Computed values

Zn3Si2GeP6 (P31m, trigonal) / TPSS (remark: doubtful: it includes the strain energy of another functional's geometry) / enthalpy of formation: -0.14 eV atom⁻¹
ScTaGa2As2 (F222, orthorhombic) / GGA-PBEsol / N(E) within ~0.2 eV of EF: 0.389 states/eV per atom
Cs3K2Cl5(110) surface (P4/mmm, tetragonal), 8.6 Å thick film / BLYP (remark: doubtful: it includes the strain energy of another functional's geometry) / E_surf: 0.12 J/m²
zinc-blende copper(I) chloride(110) surface (F-43m, cubic), 17.3 Å thick film / GGA-PBE (remark: doubtful: the cells may differ in a second way, such as a distortion that only some of them made, so their differences needn't come from the stated change) / ⟨dNN⟩: 2.258 Å / distance between the top and bottom atomic planes of the slab: 17.19 Å / shortest interatomic distance: 2.230 Å
MgZnO2 (P3m1) / r²SCAN / computed band gap: 2.29 eV [experiment: Mg0.5Zn0.5O (alloy): band gap 4.5 eV (film)]
MnZn(110) surface (Pm-3m, cubic), 10.4 Å thick film / GGA-PBEsol / E_surf: 1.87 J/m²
Hf6NbVN8 (P2/m, monoclinic) / r²SCAN (remark: doubtful) / volume: 11.2 A^3/atom
LaIrSi3 (I4mm), Al substituting for Si (5-fold site), 16.7% Al / AM05 / N(E) within ~0.4 eV of EF: 0.317 states/eV per atom
In2GaSb3Te9, 2D form / GGA-PBEsol / ⟨dNN⟩: 2.904 Å / thickness between the outermost atoms: 7.036 Å / lattice parameter along the a axis: 7.274 Å / average bond length from In to its 6 closest atoms: 2.987 Å / average bond length from Ga to its 6 closest atoms: 2.883 Å
alpha-beryllium oxide, O_i^{0}, +2.4% biaxial (0001) strain, 36-atom supercell, Be-rich conditions / PW91 (remark: doubtful: it includes the strain energy of another functional's geometry) / E_f: 8.86 eV
NaCl-type cesium fluoride(110) surface, 8.4 Å thick film / GGA-PBE (remark: doubtful: it includes the strain energy of another functional's geometry) / E_surf: 0.21 J/m²
InGaNAs(11-20) surface (R3m, rhombohedral), 7.2 Å thick film / GGA-PBEsol / ⟨dNN⟩: 2.155 Å / distance between the top and bottom atomic planes of the slab: 6.857 Å / shortest interatomic distance: 1.913 Å
Pt (platinum) (Fm-3m, cubic), (001) face, 13.9 Å thick film / GGA-PBE / E_vac − EF: 5.67 eV [experiment: Pt (fcc, Fm-3m): work function 5.65 eV (298 K)]
LaTi2BiO6 (R32, rhombohedral) / r²SCAN / lattice parameter along the a axis: 5.691 Å / unit cell dimension c: 13.08 Å
tetragonal Zr2Fe(101) surface, 6.3 Å thick film / r²SCAN / E_surf: 1.94 J/m²
YHoN2 (P4/mmm) / HSEsol / largest local magnetic moment (spin contribution): 3.972 μ_B
PdNi3 (Pmmm, orthorhombic) / SevenNet-0 (machine-learned potential) / G_Hill: 52.16 GPa / aggregate Young's modulus Y (VRH): 144.1 GPa / Poisson's ratio (Hill): 0.382 / isotropic aggregate VP: 5.292 km/s / transverse wave speed cT in a polycrystalline solid: 2.315 km/s / θD from the mean sound velocity: 339.5 K
Fe4CoPt2Ni (Cm, monoclinic) / PET-OMat-S (machine-learned potential) / B0: 158 GPa
NiPdGe2(100) surface (Pmn2_1, orthorhombic), 8.8 Å thick film / GGA-PBE / N(E) within ~0.2 eV of EF: 0.499 states/eV per atom
SbGaSe2Te (Cm, monoclinic), 2D form, 2-layer slab / LDA (remark: doubtful) / E_vac − EF: 5.33 eV
h-magnesium oxide(10-10) surface (P6_3/mmc, hexagonal), 15.1 Å thick film / GGA-PBEsol / ⟨dNN⟩: 2.000 Å / distance between the top and bottom atomic planes of the slab: 13.06 Å / shortest interatomic distance: 1.966 Å
CdHg2STe2 (P3m1, trigonal) / PET-MAD-S 1.6 (machine-learned potential) / C44: 10.42 GPa / Poisson's ratio (Hill): 0.371 / isotropic aggregate VP: 2.921 km/s / transverse wave speed cT in a polycrystalline solid: 1.323 km/s / θD from the mean sound velocity: 139.8 K
Li (lithium) (Fm-3m, cubic) / MACE-MPA-0 (machine-learned potential) / volume: 20.0 A^3/atom [experiment: volume 21.35 Å³/atom (diffraction)]
BaSrTiSnO6 (Pmmm) / HSE03 / computed band gap: 4.00 eV
LiMgH3 (R3c, rhombohedral), Li_Mg^{0}, supercell size: 70 atoms / GGA-PBE / mean outward NN displacement Δr around the defect: 0.013 Å / maximum host-atom displacement: 0.121 Å
Ga2NAs(11-20) surface (P3m1, trigonal), 7.2 Å thick film / r²SCAN (remark: doubtful: it includes the strain energy of another functional's geometry) / E_surf: 0.15 J/m²
MgSnSSe(11-20) surface (R3m, rhombohedral), 7.8 Å thick film / LDA / E_surf: 0.52 J/m²
ScGaN2(11-20) surface (P3m1, trigonal), 6.8 Å thick film / PET-OMat-S (machine-learned potential) / E_surf: 1.31 J/m²
GeZrO4 (Cmmm), (010) surface, 10.0 Å film / GGA-PBE / valence band maximum below the vacuum level: 6.97 eV
Ni2Cu3(001) surface (Immm, orthorhombic), 12.4 Å thick film / vdW-DF-C09 / E_surf: 2.53 J/m²
Li2Ga2SiGe (P-4m2), neutral Ge-on-Ga antisite, 24-atom cell, from the pure elements / r²SCAN / E_f: 1.14 eV
Cd2AsCl (P3m1), (11-20) surface, 8.9 Å film / HSE / computed band gap: 1.44 eV